Computed values

Calculations on monoclinic Fe$_{2}$Pd$_{2}$Ni$_{3}$ (#12) with DFT-PBEsol yield a mean atomic volume of 12.0 Å³ per atom.

With DFT-r2SCAN, we obtain for trigonal FrLi$_{3}$S$_{2}$ (#164) a mean atomic volume of 33.5 Å³ per atom.

With DFT-HSE06, we obtain for trigonal Cs$_{2}$Li$_{4}$ReO$_{6}$ (#164) (remark: doubtful: two programs disagree under PBEsol) a maximum local spin moment of 0.448 μB.

Calculations on T1-phase NaNbO$_{3}$ with DFT-HSE06 yield a computed band gap of 3.08 eV. In experiments on NaNbO3 (Pbcm), the band gap is 3.4 eV (photoconductivity).

With AM05, we obtain for cubic HfSiO$_{4}$ (#216) (-1.2% axial strain in the [110] direction) a mean atomic volume of 23.1 Å³ per atom. Experimentally, unstrained HfSiO4 (I41/amd) has a volume of 10.73 Å³/atom (diffraction).

Calculations on orthorhombic Al$_{3}$Ga$_{4}$N$_{4}$P$_{3}$ (#44) (+4.5% [010] uniaxial strain, lateral dimensions fixed) with BEEF-vdW yield a density of electronic states g(E) within roughly 0.4 eV on either side of the Fermi level of 0.043 states/eV per atom.

With sX-LDA, we obtain for Cs2NiBrCl5 (I4mm) (+2.4% biaxial strain in the (001) plane, other dimensions held) a computed direct band gap of 1.609 eV.

Calculations on rhombohedral CrTeBr (#160) with PBEsol+DMFT yield a maximum long-time d-shell magnetic moment in the paramagnetic phase of 3.581 μB and a largest unscreened (instantaneous) d-shell local moment of 3.764 μB.

Calculations on tetragonal Rh$_{4}$Ni$_{2}$In$_{2}$BC (#139) with PBEsol+SOC yield a density of electronic states g(E) within roughly 0.2 eV on either side of the Fermi level of 0.472 states/eV per atom.

With DFT-PBEsol, we obtain for tetragonal SnO$_{2}$ (#87) a mean atomic volume of 15.2 Å³ per atom. Experiment gives SnO2 (P42/mnm) a volume of 11.91 Å³/atom (diffraction).

Calculations on tetragonal LiIn$_{2}$AsS$_{2}$ (#119) with DFT (LDA) yield a direction-averaged hole mass m$_{h}$ (harmonic mean) of 0.239 m0.

Calculations on tetragonal Mn$_{2}$Mo$_{3}$Pt$_{2}$Ni$_{3}$ (#123) (biaxially strained by +1% in the (110) plane) with PBEsol+DMFT yield a maximum long-time d-shell magnetic moment in the paramagnetic phase of 3.569 μB and a largest unscreened (instantaneous) d-shell local moment of 3.724 μB.

With PET-OMat-S (machine-learned potential), we obtain for orthorhombic Nb$_{3}$W (#71) a bulk modulus K of 194 GPa.

Calculations on CuBS2 (P21) (-0.75% uniaxial strain along [001]) with DFT-r2SCAN yield a direction-averaged hole mass m$_{h}$ (harmonic mean) of 1.371 m0, a strain energy of 0.383 meV/atom and a uniaxial stress (tension positive) of -0.950 GPa.

With DFT-PBEsol, we obtain for Ta2CoIrGe2 (Pmc21) (+2.4% biaxial strain in the (100) plane) a mean atomic volume of 14.8 Å³ per atom.

With DFT-PBEsol, we obtain for Y3AsS3 (Cm) (on the lattice of In3AsS3) (remark: doubtful) a direction-averaged hole mass m$_{h}$ (harmonic mean) of 1.621 m0.

With CHGNet 0.3.0 (machine-learned potential), we obtain for trigonal Ba$_{3}$ScCo$_{2}$O$_{9}$ (#164) a lowest zone-center optical phonon frequency (negative if imaginary) of -321.7 cm⁻¹.

With MACE-MPA-0+D3(BJ) (machine-learned potential), we obtain for AsSeI (C2/m) an E$_{form}$ of -0.37 eV atom⁻¹.

Calculations on monoclinic Ge$_{2}$SiC$_{2}$ (#12) with DFT-PBEsol yield an E$_{form}$ of 0.61 eV atom⁻¹.

Calculations on Cs4F3Br (Pmmm) with vdW-DF-cx yield a mean atomic volume of 32.1 Å³ per atom.

With DFT-r2SCAN, we obtain for rhombohedral Mo$_{2}$CoPtAl$_{8}$ (#146) (biaxially strained by -3% in the (10$\bar{1}$0) plane) a density of electronic states g(E) within roughly 0.4 eV on either side of the Fermi level of 0.321 states/eV per atom and a mean in-plane stress (negative in compression) of -9.527 GPa.

Calculations on tetragonal Cd$_{4}$S$_{2}$SeTe (#121) with DFT-HSE06 yield a computed band gap of 1.62 eV.

Calculations on tetragonal SrSnO$_{3}$ (#140) (-2.4% axial strain in the [110] direction) with MACE-MPA-0 (machine-learned potential) yield a strain energy of 5.182 meV/atom and a uniaxial stress (tension positive) of -5.137 GPa.

With DFT (LDA), we obtain for monoclinic BaBiPS$_{4}$ (#12) (with the lattice vectors of BaBiBS$_{4}$) a computed band gap of 0.00 eV.

Calculations on hexagonal LaNiAl (#187) with DFT-HSE06 (remark: doubtful: it includes the strain energy of another functional's geometry) yield an E$_{form}$ of -0.41 eV atom⁻¹.

Calculations on hexagonal UNiSb (#194) with DFT-PBEsol yield an E$_{form}$ of -0.21 eV atom⁻¹.

With rVV10, we obtain for rhombohedral COTe (#160) (-1% axial strain in the [11$\bar{2}$0] direction) a strain energy of 0.083 meV/atom and a uniaxial stress (tension positive) of -0.102 GPa.

With DFT-r2SCAN, we obtain for Li2Tl2SiS6 (Cc) an average electron effective mass of 0.37 m0.

With DFT-PBEsol, we obtain for monoclinic Ba$_{2}$Bi$_{2}$O$_{7}$ (#12) (remark: doubtful) a direction-averaged hole mass m$_{h}$ (harmonic mean) of 2.344 m0.

Calculations on Hf4SnS7Se3 (P3m1) (+2.4% uniaxial strain along [11-20], other dimensions held) with HSE06+D3 yield a computed direct band gap of 2.093 eV, a strain energy of 5.356 meV/atom and a uniaxial stress (tension positive) of 3.073 GPa.

With HSEsol, we obtain for Pb2Zn2SeTe3 (P-4m2) a computed direct band gap of 1.346 eV and a direction-averaged hole mass m$_{h}$ (harmonic mean) of 0.414 m0.

Calculations on trigonal VWZn (#156) with DFT-r2SCAN yield a unit-cell parameter a of 4.404 Å, a lattice parameter c of 2.568 Å, a theoretical density of 11.56 g/cc, an average nearest-neighbor distance of 2.568 Å, a shortest Zn–neighbor distance in the first coordination shell of 2.568 Å and a maximum first-shell Zn–neighbour separation r$_{max}$ of 3.088 Å.